Simulation summary

r²SCAN gives Ti2CaBaO6 (011) (Amm2) a surface energy of 1.13 J/m². r²SCAN gives BiNi2Tb5 (I4/mcm) (remark: 4f moments left out) a net spin moment of 0.00 Bohr magnetons per atom. HSE predicts that Gd3CdAlS7 (P63) has a calculated Eg of 3.31 eV. r2SCAN+rVV10 predicts that the (113) surface of LiLaBi2 (P4/nmm) has a surface energy of 0.87 J/m². HSE gives Zn5Rb2As4 (Cmcm) a calculated minimum direct energy gap of 1.34 eV and a bandgap calculated with spin–orbit coupling (SOC) of 0.91 eV. r²SCAN predicts that magnesium in an interstitial position (Mg_i) in AlFe3Si2 (P4/mmm) (remark: with one Fe atom pushed out of its site, with the framework broken) has a Mg binding energy (one added atom) of -5.18 eV. r2SCAN, against HSE06's band edges predicts that germanium-site indium (InGe) in hafnium germanate (HfGeO4) (I41/a) has a defect acceptor level above the valence band edge of 1.09 eV, a depth of the defect's deepest level from the nearer band edge of 1.09 eV, a defect emission peak energy of 4.05 eV and a classical carrier capture barrier ΔEb of 3.82 eV. r²SCAN gives Sc2SbS (R-3m) a theoretical density of 4.75 g cm⁻³, a decomposition energy ΔEd (compound minus competing phases) of 76 meV per atom, an atomization energy per atom of 4.93 eV per atom and an electronic density of states at the Fermi level N(EF) of 0.47 per eV per atom. r²SCAN predicts that PdSr2Ge3 (010) (Fmmm) has a WF of 1.83 eV. B3LYP gives La7Ag8IrO16 (R-3m) a formation energy of -2.18 eV per atom. HSE gives GaBi3O6 (Cmc21) a calculated Eg of 3.61 eV. r²SCAN gives MnZr8Hf2Sb5 (100) (I422) a WF of 3.84 eV. a search for surface states (r2SCAN) predicts that AlAcO3 (Pm-3m) (face: (2 1 0)) has a calculated surface bandgap Eg of 4.12 eV. r2SCAN+rVV10 predicts that NbAgCs2S4 (Fddd) has a volume per atom of 31.7 A^3/atom. When it is measured, the volume is 32.21 Å³/atom (diffraction). r2SCAN, against HSE06's band edges predicts that silver in an interstitial position (Ag_i) in ordered Hf0.5Ti0.5O2 (P-1) has a donor ionisation energy (EC − ED) of 0.96 eV, a defect acceptor level above the valence band edge of 4.32 eV and a depth of the defect's deepest level from the nearer band edge of 1.70 eV. r²SCAN gives a dilute Pb solute in CuY2Ge3 (Fmmm) a solution energy of Pb of 1.46 eV, an E_sol(Pb) at the solubility limit of 1.46 eV and a Pb-induced volume change per dopant atom of 8.8 Å3.